MgAgAlSe3 [Cm], -2% uniaxial strain along [010] by DFT-r2SCAN => theoretical smallest direct gap 1.451 eV
CaTlInPbBr₆ [R3] by SCAN => theoretical smallest direct gap 3.462 eV
Ti₃Ni₃PtBi₄ [Cm] by DFT-r2SCAN => theoretical smallest direct gap 0.902 eV
ordered Rb₀.₅K₀.₅Cu₂Cl₂I [Pm] by DSH => theoretical smallest direct gap 5.195 eV
Sr₃Sc₄O₉ [R3] by DFT-r2SCAN => theoretical smallest direct gap 4.092 eV
ZnGa₂SSe₃ [P1] by DFT-HSE06 => theoretical smallest direct gap 2.689 eV, hole mass (harmonic mean over directions) 0.395 m_e
PbMgSn₃Se₂Te₃ [Amm2], +0.5% isotropic strain within the (001) plane by DFT-HSE06 => theoretical smallest direct gap 0.631 eV
CuAu-type copper indium sulfide, -1% [110] uniaxial strain by DFT-HSE06 => theoretical smallest direct gap 1.242 eV, median energy of the optical transitions 6.467 eV, energy relative to the unstrained cell 0.383 meV/atom, uniaxial stress, positive in tension -0.443 GPa [measured: unstrained CuInS2 (I-42d): band gap = 1.39 eV (powder, diffuse reflectance)]
anatase-type tin dioxide by DFT-HSE06 => theoretical smallest direct gap 3.937 eV [measured: SnO2 (rutile, P42/mnm): band gap = 3.8 eV (powder, UV-vis-NIR diffuse reflectance)]
Ag₆AsPO₈ [R3], -1.5% isotropic strain within the (101̄0) plane by DFT-PBEsol => theoretical smallest direct gap 0.524 eV
Cu₆TiWSe₈ [F4̄3m] by DFT-r2SCAN => theoretical smallest direct gap 1.048 eV
Ruddlesden-Popper Ba2SnO4 [I4/mmm], at 3 GPa by DFT-r2SCAN => theoretical smallest direct gap 3.981 eV
CsK₂Au₃Sb₂ [R3̄m] by r2SCAN+D3(BJ) => theoretical smallest direct gap 1.262 eV
BaAu2SnSeO3 [P1] by DFT-HSE06 => theoretical smallest direct gap 1.895 eV
carbon dioxide phase III, at a pressure of 2 GPa by HSE06+D3 => theoretical smallest direct gap 9.145 eV, hole mass (harmonic mean over directions) 2.410 m_e
InAlSe₃ [Cmc2₁] by DD-RSH-CAM => theoretical smallest direct gap 2.550 eV
CdSnZn₂Te₄ [I4̄] by DFT-HSE06 => theoretical smallest direct gap 1.767 eV, hole mass (harmonic mean over directions) 0.453 m_e, median energy of the optical transitions 3.976 eV
MgZn2O3 [P-3m1], +1.6% biaxial strain in the (0001) plane by WC => theoretical smallest direct gap 1.467 eV [measured: MgZn2O3 (alloy, P63mc): band gap = 3.99 eV (film, optical transmission)]
Tl2GeBr3Cl2I [Cm] by DD-r2SCANH => theoretical smallest direct gap 1.980 eV
HfAl2F8 [C2/m] by DD-PBE0 => theoretical smallest direct gap 5.828 eV
MgCN2 [R-3m], -1.5% biaxial strain in the (11-20) plane, other dimensions held by DFT-PBEsol => theoretical smallest direct gap 4.484 eV
Na₃ScCl₆ [R3] by SCAN => theoretical smallest direct gap 4.702 eV
Na2PtO3 [C2/m] by GW (G0W0@PBEsol) => theoretical smallest direct gap 3.205 eV
ordered Mg₀.₅Zn₀.₅O [R3̄m] by PBEsol+D3(BJ) => theoretical smallest direct gap 2.907 eV [measured: Mg0.5Zn0.5O (alloy, P63mc): band gap = 4.5 eV (film)]
Hf₂Ni₂GaBi [P4̄m2] by CAM-B3LYP => theoretical smallest direct gap 2.455 eV
ordered Ga₀.₅Al₀.₅S [P6̄m2] by B1WC => theoretical smallest direct gap 3.133 eV
CdSiN₂ [I4̄2d] by BLYP => theoretical smallest direct gap 2.432 eV
ferroelectric LiTaO3 [R3c], +2.25% shear strain between [0001] and [11-20] by PBEsol0 => theoretical smallest direct gap 5.985 eV [measured: unstrained LiTaO3 (R3c): smallest direct gap = 4.9 eV (298 K)]
In₃B₂As₅ [Imm2] by DFT-r2SCAN => theoretical smallest direct gap 0.176 eV
C₆FI₂N₃O₆ [C2] by B1WC => theoretical smallest direct gap 3.247 eV
Sr3TiGeO7 [I4mm] by DFT-HSE06 => theoretical smallest direct gap 3.892 eV, hole mass (harmonic mean over directions) 1.461 m_e
Cs3SF [Pm-3m], on the lattice of Rb3SF by TM => theoretical smallest direct gap 2.533 eV